{"compound": "InScSe2", "space_group": "P6_3/mmc", "system": "+1% biaxial strain parallel to (0001)", "method": "HSE", "cell length a [Å]": 3.944, "c-axis lattice parameter [Å]": 15.36, "ρ_calc [g/cc]": 5.100, "mean nearest-neighbor separation [Å]": 2.863, "shortest Sc–X distance (X in the first shell) [Å]": 2.731, "maximum distance from Sc to its first-shell neighbors [Å]": 2.731}
{"compound": "rock-salt SnTe", "space_group": "Fm-3m", "method": "DFT-LDA", "volume [A^3/atom]": 30, "experimental value": "volume 31.55 Å³/atom (diffraction)"}